Calculated properties

aluminate sodalite Ca4Al6WO16 [I-43m] was studied in vdW-DF2, where its E_f equals -3.4 eV per atom.
Measurements on MnNiSb (F-43m) find a Debye temperature of 312 K (bulk, from wave vector dependent scattering, inelastic neutron scattering). half-Heusler MnNiSb was studied in optB86b-vdW, where its vL equals 4.91 km/s, its shear wave velocity equals 2.57 km/s and its Debye temperature (ΘD) equals 333 K.
In the lab, InBr (Cmcm) shows a = 4.46, b = 12.39, c = 4.73 Å (diffraction, on the paper's own axes). Within BEEF-vdW, orthorhombic indium monobromide (InBr) [Cmcm] is found to have a unit cell dimension a of 4.686 Å, a lattice parameter b of 13.181 Å and a length of lattice vector c of 4.808 Å.
Experiment gives YPO4 (I41/amd) an optical gap of 8.55 eV (powder, 7 K, exciton peak in VUV luminescence excitation spectrum). Within QSGW with the vertex, tetragonal yttrium(III) phosphate (at the r²SCAN equilibrium geometry) is found to have a calculated E_gap of 10.1 eV.
Experiment gives NaCl (Fm-3m) a highest zone-centre phonon of 164 cm⁻¹ (film, far-infrared transmission). rock-salt NaCl [Fm-3m] was studied in r2SCAN-L (remark: without LO-TO splitting), where its highest-frequency Γ mode without LO–TO splitting equals 177 cm^-1.
Measurements on BeS (F-43m) find a = 4.87 Å (zinc blende (B3), powder, 300 K, energy-dispersive x-ray diffraction). Within rev-vdW-DF2, zinc-blende beryllium monosulfide is found to have a unit cell dimension a of 4.861 Å.
Within optB86b-vdW, post-perovskite CaPtO3 is found to have a C33 of 314 GPa, a C44 of 68.4 GPa and a C66 of 88.6 GPa.
Experimentally, CoGa3 (P42/mnm) has a formation enthalpy of -118 kJ/mol (give or take 0.023, by high-temperature direct synthesis calorimetry). Within vdW-DF3-opt2, tetragonal CoGa3 [P42/mnm] is found to have an E_f of -0.2 eV per atom.
As measured, Ba4Ge3S9Cl2 (P63) has a band gap of 2.91 eV (hexagonal). Within G₀W₀@r2SCAN, plus r2SCAN's shift by spin-orbit coupling, hexagonal Ba4Ge3S9Cl2 [P63] (lattice parameters and atomic positions from r2SCAN+rVV10) is found to have a calculated E_gap of 4.5 eV.
When La3S4 (I-43d) is measured, the volume is 23.52 Å³/atom (diffraction). Within r2SCAN+D4, La3S4 [I-43d] is found to have a mean atomic volume of 24 Å3/atom.
As measured, HgIn2Te4 (I-42m) has a C11 of 43.1 GPa (defect stannite, single crystal, 77 K or room temperature, ultrasonic pulse superposition), a C12 of 25.4 GPa (defect stannite, single crystal, ultrasonic pulse superposition) and a C13 of 21.8 GPa (defect stannite, single crystal, 77 K, ultrasonic). Within r2SCAN+rVV10, defect stannite HgIn2Te4 is found to have a shear modulus (isotropic average) of 15.0 GPa, a Young's modulus of a randomly oriented polycrystal of 38.6 GPa, an isotropic Poisson's ratio of 0.288, a C11 of 43.4 GPa, a C12 of 28.7 GPa and a C13 of 22.3 GPa.
Si2ON2 [Cmc21] was studied in HSE06+D3, where its calculated Eg^dir equals 6.78 eV.